First-principles data

Within MEAM (force field), orthorhombic MnFeCo2 [Imm2] is found to have a lowest optical phonon at the zone centre (negative if imaginary) of 73.24 cm⁻¹.
Within MACE-MPA-0 (machine-learned potential), monoclinic InGaAl2Sb4 [Cm] is found to have a lowest optical phonon at the zone centre (negative if imaginary) of 43.28 cm⁻¹.
monoclinic MgCd2ZnTe4 [Cm] was studied in PBE, where its lowest optical phonon at the zone centre (negative if imaginary) equals 33.50 cm⁻¹.
Within SevenNet-0 (machine-learned potential), tetragonal Mg2Ag [I4/mmm] is found to have a lowest optical phonon at the zone centre (negative if imaginary) of 143.2 cm⁻¹.
Within PBEsol, Na2CdSnTe4 [I-42m] is found to have a lowest optical phonon at the zone centre (negative if imaginary) of 37.21 cm⁻¹.
monoclinic In4P2AsSb [Cm] was studied in PBE, where its lowest optical phonon at the zone centre (negative if imaginary) equals 39.27 cm⁻¹.
monoclinic NbReGe4 [C2/m] was studied in MACE-MPA-0 (machine-learned potential), where its lowest optical phonon at the zone centre (negative if imaginary) equals 89.20 cm⁻¹.
Within EAM (force field), rhombohedral Pd2Cu3 [R-3m] is found to have a lowest optical phonon at the zone centre (negative if imaginary) of 51.43 cm⁻¹.
Within MACE-MPA-0 (machine-learned potential), monoclinic MnRhP4 [P2/m] is found to have a lowest optical phonon at the zone centre (negative if imaginary) of 168.1 cm⁻¹.
Within PBEsol, monoclinic MgSiO3 (magnesium metasilicate) [C2/m] is found to have a lowest optical phonon at the zone centre (negative if imaginary) of 164.4 cm⁻¹ and a mean electronic relative permittivity of 3.195. Measurements on MgSiO3 (Pbca) find an electronic permittivity of 2.66 (along c, 60 K, polarised infrared reflectance).
Within PBE, orthorhombic K2PbPCl [Cmmm] is found to have a lowest optical phonon at the zone centre (negative if imaginary) of -151.2 cm⁻¹.
tetragonal LiSbSe2 [P4/nmm] was studied in PBE+D3(BJ), where its lowest optical phonon at the zone centre (negative if imaginary) equals 10.02 cm⁻¹.